We ran MS2 on GeCSi2O8 (space group #5) and found that its theoretical E_g (direct) is 5.262 eV.
When YGe2SbTe5 (space group P3m1) is calculated with rVV10, the theoretical E_g (direct) is 0.562 eV.
We ran PBE on pyrite-type ruthenium disulfide and found that its theoretical E_g (direct) is 0.833 eV. Measurements on RuS2 (Pa-3) find a smallest direct gap of 1.85 eV.
We ran PW91 on ordered LiTa0.5Nb0.5O3 (space group #148) and found that its theoretical E_g (direct) is 3.022 eV.
We ran PBEsol on ordered Mg0.5Zn0.5O (space group #156) ((0001)-plane biaxial strain: +1%) and found that its theoretical E_g (direct) is 1.575 eV. As measured, Mg0.5Zn0.5O (alloy, P63mc) has a band gap of 4.5 eV (film).
We ran HSE06 on an atomically thin sheet of Sc3In2GaSe6Te3 (remark: doubtful: the step to a band edge, which was taken from another method's bands, may not hold here) and found that its theoretical E_g (direct) is 0.639 eV.
We ran PBEsol on ordered InGa0.5Al0.5O3 (space group #8) ((001)-plane biaxial strain: -2%) and found that its theoretical E_g (direct) is 1.919 eV.
We ran GW (G0W0 from PBE) on CuAu-ordered GaP0.5As0.5 and found that its theoretical E_g (direct) is 1.306 eV. In the lab, GaP0.5As0.5 (alloy, F-43m) shows a smallest direct gap of 2.04 eV (polycrystal, 1e+17 carriers per cm³, 300 K, electroreflectance).
When TaVO5 (space group #10) is calculated with PBEsol, the theoretical E_g (direct) is 0.630 eV.
We ran PBEsol0 on ordered In0.75Ga0.25P0.25Sb0.5As0.25 (space group #25) (-3% uniaxial strain parallel to [001]) and found that its theoretical E_g (direct) is 0.924 eV.
We ran HSE06@PBE on a sheet of SnSSe and found that its theoretical E_g (direct) is 1.593 eV.
When GaBN2 (space group R3m) (at 5 GPa) is calculated with LDA, the theoretical E_g (direct) is 3.579 eV.
We ran HSE06 on ilmenite CdTiO3 (space group R-3) and found that its theoretical E_g (direct) is 4.775 eV. Measurements on CdTiO3 (R-3) find a band gap of 4.0 eV (film, 151.04 nm, UV-Vis transmission).
We ran BLYP on ordered Hf0.5Zr0.5O2 (space group #59) (+1% uniaxial strain parallel to [010]) and found that its theoretical E_g (direct) is 4.127 eV.
When InAlO3 (space group P63/mmc) (at 3 GPa) is calculated with PBE, the theoretical E_g (direct) is 2.576 eV.
We ran GW (G0W0 from PBE) on ordered AlP0.75As0.25 (space group #38) (+2% biaxial (001) strain at constant perpendicular cell length) and found that its theoretical E_g (direct) is 2.122 eV.
When TiSi2O6 (space group #21) is calculated with mBJ, the theoretical E_g (direct) is 5.004 eV.
When ZrI4 (space group P-43m) is calculated with r2SCAN+D3(BJ), the theoretical E_g (direct) is 3.051 eV.
When Mo2S2SeTe (space group P3m1) is calculated with HSE06, the theoretical E_g (direct) is 0.693 eV.
When 1T-tin disulfide ((0001)-plane biaxial strain: +1.6%) is calculated with B3LYP, the theoretical E_g (direct) is 2.466 eV. Measurements on unstrained SnS2 (CdI2 type (C6), P-3m1) find a smallest direct gap of 2.88 eV (direct transition, optical absorption).
We ran HSEsol on tetragonal lead titanate and found that its theoretical E_g (direct) is 3.539 eV.
When 21R-silicon carbide (space group #160) (+3% uniaxial strain parallel to [1-100]) is calculated with PBE, the theoretical E_g (direct) is 2.835 eV. As measured, unstrained SiC (cubic, F-43m) has a smallest direct gap of 6.0 eV (300 K).
We ran HSE06 on Sr2BiH (space group P4/mmm) (remark: doubtful: the step to a band edge, which was taken from another method's bands, may not hold here) and found that its theoretical E_g (direct) is 0.869 eV.
We ran GW (G0W0 from PBEsol) on ordered In0.5Al0.5N (space group #156) and found that its theoretical E_g (direct) is 1.775 eV. Experimentally, In0.5Al0.5N (alloy, wurtzite, P63mc) has an optical gap of 2.56 eV (film, sputtered on sapphire, degenerate n-type 10^20-10^21 cm-3, Burstein-Moss shifted).
We ran PBE on SnSi2O6 (space group #5) and found that its theoretical E_g (direct) is 3.614 eV.
When W2MoO9 (space group Cmmm) (-0.8% biaxial strain in the (100) plane) is calculated with PBE, the theoretical E_g (direct) is 0.996 eV.
When CaMg2Bi2 (space group #164) (-4.5% uniaxial strain parallel to [11-20]) is calculated with PBEsol, the theoretical E_g (direct) is 0.378 eV.
We ran PBE on an atomically thin sheet of AlGa5Se6 and found that its theoretical E_g (direct) is 2.046 eV.
When ScAlN2 (space group P3m1) is calculated with LDA, the theoretical E_g (direct) is 3.258 eV.
When GaAlO3 (space group #161) ((0001)-plane biaxial strain: -1%) is calculated with HSE06@PBE, the theoretical E_g (direct) is 5.524 eV. As measured, GaAlO3 (alloy, R-3c) has a band gap of 6.45 eV (film, XPS energy-loss onset).
When sodium niobate (NaNbO3) (space group #160) (+0.8% uniaxial strain parallel to [0001]) is calculated with LDA, the theoretical E_g (direct) is 3.382 eV. Experiment gives unstrained NaNbO3 (Pbcm) a smallest direct gap of 4.45 eV (295 K, spectroscopic ellipsometry).
We ran PBE0 on Na4NI (space group P-6m2) and found that its theoretical E_g (direct) is 0.617 eV.